Crystal  Symmetry  Case  Functional  Result  experiment
Ti$_2$Nb$_2$Cu$_3$  P3m1, #156  -  r2SCAN+SOC  density of electronic states g(E) within roughly 0.2 eV on either side of the Fermi level 1.050 states/eV per atom  -
Ti$_5$Si  P$\bar{6}$2m, #189  at 5 GPa  PET-MAD-S 1.6 (machine-learned potential)  enthalpy relative to the R32 phase 41.22 meV atom⁻¹  -
Cu$_2$GaAlO$_4$  P$\bar{3}$m1, #164  +0.8% biaxial strain in the (0001) plane  optB88-vdW  calculated VBM–CBM gap 1.31 eV  unstrained CuAl0.5Ga0.5O2 (alloy, R-3m): band gap = 2.84 eV (optical absorption)
Nb7W6O30  P3  -  hybrid DFT (HSE06)  density of electronic states g(E) within roughly 0.4 eV on either side of the Fermi level 0.247 states/eV per atom  -
ScGaV$_2$O$_8$  P$\bar{1}$, #2  -  DFT (PBEsol)  average volume per atom 10.1 Å³ per atom  -
MnRhP  P$\bar{6}$2m, #189  -  SevenNet-l3i5 (machine-learned potential)  B$_0$ 197 GPa  bulk modulus = 213.5 GPa (high-pressure X-ray diffraction)
Rb2ReCl6  Fm-3m  on the lattice of K2ReCl6  SCAN  magnetization M 0.33 μB/atom  -
K$_2$LiAg$_3$V$_2$O$_8$  P$\bar{4}$, #81  +2% biaxial strain in the (001) plane, other dimensions held  DFT (r2SCAN)  m$_h$* (harmonic average over directions) 1.699 mₑ; E(ε) − E(0) 4.985 meV atom⁻¹; mean in-plane stress (negative in compression) 2.916 GPa  -
AlW$_7$  P4/mmm, #123  -  GFN1-xTB (tight binding)  average volume per atom 16.6 Å³ per atom  -
Cd$_2$Zn$_2$STe$_3$  R3m, #160  -  hybrid DFT (HSE06)  calculated minimum direct band gap 0.944 eV; shear modulus (VRH average) 17.16 GPa; Young's modulus E in the Hill approximation 45.70 GPa; elastic stiffness c11 66.40 GPa; elastic stiffness c12 34.08 GPa; elastic stiffness c13 29.98 GPa  -
MoAl2  P6422  -  DFT (r2SCAN)  ρ 5.459 g/cm^3; mean NN distance 2.650 Å; cell parameter a 4.822 Å; cell length c 6.793 Å; mean distance between the molybdenum site and the 10 closest atoms 2.731 Å  -
TlCuCdS$_2$  P2/c, #13  -  PET-MAD-S 1.6 (machine-learned potential)  enthalpy of formation -0.50 eV per atom  -